RPBE gives a (110) slab of monoclinic Pt4TlAs4P2 (space group #9) a DFT-RPBE adsorption energy E_ads of C of 3.39 eV, an adsorption energy of CH3 calculated with the RPBE functional of 0.00 eV and an energy of adsorption of C minus that of CH3 using the Hammer–Hansen–Nørskov revised PBE (RPBE) functional of 3.39 eV.

the study of a defect (r²SCAN, against HSE06's band edges, with one trapped carrier's self-interaction removed) predicts that Sc on Si's site in AlSi38BC38N2 (space group Pm) has a mid-gap defect formation energy in the most favourable chemical-potential limit of 2.47 eV, an acceptor-related emission peak energy of 2.19 eV and a defect capture barrier Eb (classical) of 2.59 eV.

r²SCAN predicts that orthorhombic PdAuSn2 (space group #58) has a magnetization M of 0.00 μB/atom.

optB86b-vdW gives 1T-ZrTe2 a calculated density of 6.45 g/cc and a total density of states (TDOS) at EF of 0.33 per eV per atom. In experiments on it, the density is 6.38 g/cm³.

r²SCAN+rVV10 gives tetragonal MnGeTe2 (space group #123) a magnetization M of 0.00 μB/atom.

r²SCAN+rVV10 gives the (110) surface of antiperovskite La3InO (space group Pm-3m) a surface energy γ of 1.29 J/m².

VASP (PBEsol with hybrid band edges) predicts that CuAlS2 containing 10^19.3 Be atoms/cm³, grown at 925 °C, anion richness 1 (0 = anion-poor, 1 = anion-rich) and copper share 1 has a log10 of the hole concentration in cm⁻³ of 14.80, a log10 of the number of compensating elementary charges per cm³ of 19.22 and a chemical potential excess over saturation of -0.258 eV.

r²SCAN predicts that a (0001) slab of hexagonal BaLuCu4 (space group #191) has a surface energy γ of 0.82 J/m².

Our DFT code (PBEsol) predicts that Ge: germanium with 1 O, 2 P and 1 H added, and 2 Ge removed, in charge state +1, structure 04f213 has an energy difference ΔE with respect to the starting configuration of 0.00 eV.

HSE predicts that rhombohedral CdCl2 (space group #166) has a calculated band gap Eg of 4.92 eV. In experiments on it, the band gap is 6.4 eV (single crystal, near-normal-incidence reflectance).

r²SCAN gives NbICl (space group F-43m) a magnetization M of 0.00 μB/atom.

RPBE energies in a Boltzmann average over cells with 0 to 3 CO predicts that Pt3Sn/Re(0001) under −1% strain at 200 °C has a CO surface coverage of 0.00 ML.

r²SCAN gives tetragonal SrZnCl4 (space group #88) a magnetization M of 0.00 μB/atom.

GGA-PBE gives B2 PdBe a mean atomic volume of 11.3 Å3/atom. Experiment gives PdBe (Pm-3m) a volume of 11.13 Å³/atom (diffraction).

r²SCAN gives trigonal Na2Al2O(BO3)2 (space group #163) a magnetization M of 0.00 μB/atom.

r²SCAN+rVV10 predicts that the (001) surface of LiTcO2F4 (space group P-421m) has a semilocal ionization energy of 9.22 eV and an electron affinity χ from a semilocal functional of 6.10 eV.

HSE predicts that 4H-SnS2 (space group P63mc) has a calculated band gap Eg of 2.15 eV. When it is measured, the band gap is 2.22 eV (4-layer polytype, optical absorption).

r²SCAN predicts that Y2MgSe4 (space group Fd-3m) has a magnetization M of 0.00 μB/atom.

r²SCAN gives a (001) slab of tetragonal BaIrGa (space group #129) an ionization potential of 2.08 eV.

GGA-PBE predicts that orthorhombic CaIrAl (space group #62) has a calculated density of 7.32 g/cc, a formation energy ΔEcp relative to the most competing phases of -30 meV per atom, an atomization energy per atom of 4.89 eV/atom and a total density of states (TDOS) at EF of 0.42 per eV per atom.

VASP (PBEsol with hybrid band edges) gives 10^19.5 cm⁻³ Al-doped 4H-SiC from growth at 2050 °C and anion share 1 a log10 of the hole concentration in cm⁻³ of 17.09, a log10 of the number of compensating elementary charges per cm³ of 16.35 and a chemical potential excess over saturation of -0.521 eV.

HSE gives rhombohedral Y6MoO12 (space group #148) a calculated band gap Eg of 3.65 eV.

HSE gives Ra2SiS4 (space group P21/m) a calculated smallest direct band-gap energy Eg,dir of 4.28 eV.

r²SCAN+rVV10 predicts that rhombohedral SrPbSe2 (space group #166) has an enthalpy of formation of -1.51 eV/atom.